Calculated properties

When W2ZrTiN4 (Pmm2) is calculated with PBEsol, the formation enthalpy is -1.01 eV/atom. When PtAgCu4 (Pm) is calculated with SevenNet-l3i5 (machine-learned potential) (remark: without LO-TO splitting), the top zone-centre optical mode is 235 cm⁻¹. When tungstenite (tungsten disulphide) (#194) is calculated with LDA (remark: without LO-TO splitting), the top zone-centre optical mode is 442 cm⁻¹. When WS2 (P63/mmc) is measured, the highest zone-centre phonon is 438 cm⁻¹ (at 300 K, by infrared reflectance, on a pressed pellet). We ran MACE-MPA-0+D3(BJ) (machine-learned potential) on trigonal In3GaSe3S (#156) (+2% (0001) biaxial strain, out-of-plane dimension fixed) and found that its ΔE vs. the undeformed cell is 6.947 meV atom⁻¹ and its ⟨σ∥⟩ (tension positive) is 1.873 GPa. When Hg2Cd2O3S (P4/mmm) is calculated with PBE, the lowest q = 0 optical phonon frequency ν_opt (minus sign if imaginary) is -37.14 cm⁻¹. When InGa2AlO6 (R3) (R3 order with 100% unlike pairs) is calculated with PBE, the theoretical band gap is 2.37 eV. When IrPt3Si4 (Pm) is calculated with LDA, the D(E) averaged from about 0.2 eV below to about 0.2 eV above EF is 0.232 states/eV per atom. When monoclinic GaSb3Se2Te4 (#8) is calculated with PBEsol, the formation enthalpy is -0.18 eV/atom. We ran BLYP on trigonal SnSi2 (#156) (remark: doubtful: it includes the strain energy of another functional's geometry) and found that its formation enthalpy is 0.22 eV/atom. When ZrW2TiSi4 (Pm) (+4.5% shear strain between [010] and [001]) is calculated with PBEsol, the D(E) averaged from about 0.2 eV below to about 0.2 eV above EF is 0.641 states/eV per atom, the ΔE vs. the undeformed cell is 10.94 meV atom⁻¹ and the shear stress component is 5.263 GPa. When tetragonal SrMnCoAs2 (#119) (+0.8% biaxial strain parallel to (001)) is calculated with RPBE, the D(E) averaged from about 0.2 eV below to about 0.2 eV above EF is 0.590 states/eV per atom. We ran PBE0@PBE on AlBNP (P-6m2) and found that its theoretical band gap is 0.98 eV. When AuAg2Cu2In7 (P2) is calculated with PET-OMAD-S (machine-learned potential), the lowest q = 0 optical phonon frequency ν_opt (minus sign if imaginary) is 22.55 cm⁻¹. When monoclinic Ge2SiN4 (#9) (+3% biaxial strain parallel to (100)) is calculated with LDA, the CBM effective mass is 0.29 mₑ. When cubic Fe (iron) (#225) is calculated with PBEsol, the D(E) averaged from about 0.2 eV below to about 0.2 eV above EF is 1.617 states/eV per atom, the Fermi-surface average of vF is 3.797 10⁵ m/s, the spin polarisation of the electronic states near the Fermi level is -7.41 %, the GH is 193.8 GPa, the isotropic Young's modulus in the Voigt–Reuss–Hill (VRH) scheme is 482.1 GPa and the C11 is 471.8 GPa. Measurements on Fe (Im-3m) find a Young's modulus of 210 GPa (99% Fe). Measurements on Fe (α, Im-3m) find a shear modulus of 82 GPa (293 K). We ran PBEsol on tetragonal Ti2Pt2SiGe (#115) (under uniaxial strain of -3.6% in the [100] direction) and found that its c lattice constant is 6.016 Å, its volumetric mass density is 9.698 g cm⁻³, its average nearest-neighbor distance is 2.516 Å, its shortest Pt–neighbor distance in the first coordination shell is 2.497 Å, its longest Pt bond length in the first coordination shell is 2.576 Å and its average lateral strain is 1.251 %. We ran PBEsol on NbSiCSn (Cm) (at 0.5 GPa) and found that its volumetric mass density is 6.547 g cm⁻³, its average nearest-neighbor distance is 2.160 Å and its average distance from the Nb site to its first coordination shell is 2.839 Å. When In4AlP4As (Imm2) is calculated with PBE+D3(BJ), the CBM effective mass is 0.07 mₑ. When orthorhombic Mn2SSe (#21) is calculated with TPSS, the CBM effective mass is 1.09 mₑ. When zincblende boron phosphide (+1.6% biaxial strain parallel to (001)) is calculated with GW (G0W0 from PBE), the theoretical lowest direct band-gap energy E_dir is 4.008 eV. Measurements on BP (F-43m) find a smallest direct gap of 4.25 eV (film, photo- and electroreflectance). We ran PBEsol on Sr3V2O8 (R-3m) (remark: without LO-TO splitting) and found that its top zone-centre optical mode is 891 cm⁻¹. We ran PET-OMAD-S (machine-learned potential) on rutile HfO2 (P42/mnm) and found that its cell volume per atom is 12.4 Å³/atom. In the lab, HfO2 (P21/c) shows a volume of 11.53 Å³/atom (diffraction). When TaRhCo2 (P4/mmm) is calculated with PET-OMat-S (machine-learned potential), the bulk modulus B0 is 240 GPa. We ran PBE+U on tetragonal TbGd4Tl3 (#140) and found that its a-axis lattice constant is 12.34 Å and its c lattice constant is 6.227 Å.